CoFeVSi (F-43m, no. 216) | r²SCAN | net magnetic moment μ 0.49 μ_B/atom [measured: CoFeVSi (alloy, Fm-3m): saturation moment per atom = 0.525 μB (film, 10 K, saturation magnetisation)]
cadmium fluoride (CdF2) (P4_2/mnm, no. 136) | r²SCAN | net magnetic moment μ 0.00 μ_B/atom
Na4PbO4 (P-1) | r²SCAN | net magnetic moment μ 0.00 μ_B/atom
ScAsS4 (P-1, no. 2) | r2SCAN+rVV10 | net magnetic moment μ 0.00 μ_B/atom
InPtYb (P-62m, no. 189) | r²SCAN | net magnetic moment μ 0.00 μ_B/atom
zinc pyroarsenate (Zn2As2O7) (C2/c, no. 15) | HSE | net magnetic moment μ 0.00 μ_B/atom
InMg2AgTe4 (I-42m, no. 121) | r²SCAN | net magnetic moment μ 0.00 μ_B/atom
NbSnS2 (P6_3/mmc, no. 194) | r²SCAN | net magnetic moment μ 0.00 μ_B/atom
lithium scandate (LiScO2) (P6_3/mmc, no. 194) | r²SCAN | net magnetic moment μ 0.00 μ_B/atom
Al2Ag10Sr (Fmmm, no. 69) | r²SCAN | net magnetic moment μ 0.00 μ_B/atom
Ga3Co2La3 (C2/m, no. 12) | r²SCAN | net magnetic moment μ 0.00 μ_B/atom
Ba3MoN4 (Pbca) | r²SCAN | net magnetic moment μ 0.00 μ_B/atom
BaBS3 (P2_1/c, no. 14) | r²SCAN | net magnetic moment μ 0.00 μ_B/atom
TaHfP (Pnma, no. 62) | r²SCAN | net magnetic moment μ 0.00 μ_B/atom
Ga2Ra3O5F2 (I4/mmm, no. 139) | r²SCAN | net magnetic moment μ 0.00 μ_B/atom
InZn2AgTe4 (I-42m, no. 121) | r2SCAN+rVV10 | net magnetic moment μ 0.00 μ_B/atom
Bi4Th3La (Cmmm, no. 65) | r²SCAN | net magnetic moment μ 0.00 μ_B/atom
Mn2CuO6 (P-31m, no. 162) | r2SCAN+U | net magnetic moment μ 0.33 μ_B/atom
La3SiSb (Cmmm, no. 65) | r2SCAN+rVV10 | net magnetic moment μ 0.00 μ_B/atom
NdCu3Fe4O12 (Im-3) | r2SCAN+U (remark: 4f moments left out) | net magnetic moment μ 0.00 μ_B/atom
VNiO4 (C2/m, no. 12) | r2SCAN+U | net magnetic moment μ 0.00 μ_B/atom
V4TlO8 (Cm, no. 8) | r2SCAN+U | net magnetic moment μ 0.38 μ_B/atom
Ga2Mg3Se6 (R3, no. 146) | r2SCANh | net magnetic moment μ 0.00 μ_B/atom
bcc selenium hexafluoride (Im-3m, no. 229) | r2SCAN+rVV10 | net magnetic moment μ 0.00 μ_B/atom
Cd2Li2O3 (R-3m, no. 166) | r²SCAN | net magnetic moment μ 0.00 μ_B/atom
Nb2ZrC2 (R3m, no. 160) | r²SCAN | net magnetic moment μ 0.00 μ_B/atom
Ga9Ag2Er3 (Immm, no. 71) | r²SCAN (remark: 4f moments left out) | net magnetic moment μ 0.00 μ_B/atom
MnTi3B4 (Pm, no. 6) | r²SCAN | net magnetic moment μ 0.00 μ_B/atom
AlFe7 (Fm-3m, no. 225) | r²SCAN | net magnetic moment μ 2.35 μ_B/atom
zinc dicyanoaurate (ZnAu2(CN)4) (C2/c, no. 15) | r2SCAN+rVV10 | net magnetic moment μ 0.00 μ_B/atom
Y2O2S (I4/mmm) | r²SCAN | net magnetic moment μ 0.00 μ_B/atom
CuGe2P3 (Cc, no. 9) | r²SCAN | net magnetic moment μ 0.00 μ_B/atom